How well do first-principles methods describe UMn2 (Imma)?

Volume: calculated: r²SCAN 13.9 Å³/atom; PBEsol 13.65 Å³/atom; SevenNet-0 (machine-learned potential) 14.28 Å³/atom; LDA 13.31 Å³/atom | expt.: 15.13 Å³/atom (diffraction)